At the r2SCAN+rVV10 level, YCoGeH2 (P63/mmc) shows a theoretical density of 6.44 g/cc, a cohesive energy of 4.20 eV atom⁻¹ and an electronic DOS g(E_F) of 0.534 per eV per atom. According to GGA-PBE, PbSe (P4/nmm) has a theoretical density of 8.17 g/cc, an energy above the lowest-energy combination of other phases of 189 meV atom⁻¹, a cohesive energy of 3.16 eV atom⁻¹ and an electronic DOS g(E_F) of 0.19 per eV per atom. As measured, PbSe (Fm-3m) has a density of 8.1 g/cm³ (300 K) and a cohesive energy of 523 kJ/mol, or 2.71 eV per atom (heats of formation). At the r2SCAN+rVV10 level, CaIn2Bi2 (P6_3/mmc) shows a net magnetization of 0.00 μB per atom. According to r²SCAN, KInSn2 (Cmcm) has a V/N of 33.9 Å^3/atom. According to r2SCAN+rVV10, BaZrSe3 (Pnma) has a first-step mass loss due to Se release of 12.7 %. According to r²SCAN, Mg3WN4 (P2/c) has a theoretical density of 6.40 g/cc, an energy above the lowest-energy combination of other phases of 83 meV atom⁻¹ and a cohesive energy of 5.02 eV atom⁻¹. At the r2SCAN+U level, Rb2ScCrF6 (I4/mmm) shows a maximum atomic magnetic moment μ_max of 3.58 μ_B, a μ_0M of 0.00 T and a lowest energy among non-FM spin configurations, referenced to FM of -1.9 meV per magnetic atom. At the r²SCAN level, HfNi4Cu (F-43m) shows a formation energy per atom of -0.35 eV atom⁻¹. At the HSE level, BaCu2GeS4 (I222) shows a computed E_gap of 1.62 eV. In the lab, BaCu2GeS4 (P3121) shows a band gap of 2.47 eV (powder). At the r2SCAN+rVV10 level, P2Te3 (P2_1) (no spin) shows a formation energy per atom of 0.14 eV atom⁻¹. At the GGA-PBEsol level, KVO3 (C2/c) shows a formation energy per atom of -2.38 eV atom⁻¹. Measurements on KVO3 (orthorhombic, Pbcm) find a formation enthalpy of -1170 kJ/mol. According to r2SCAN+rVV10, beta-BaZrF6 has a theoretical density of 4.86 g/cc, an energy above the lowest-energy combination of other phases of 16 meV atom⁻¹ and a cohesive energy of 5.90 eV atom⁻¹.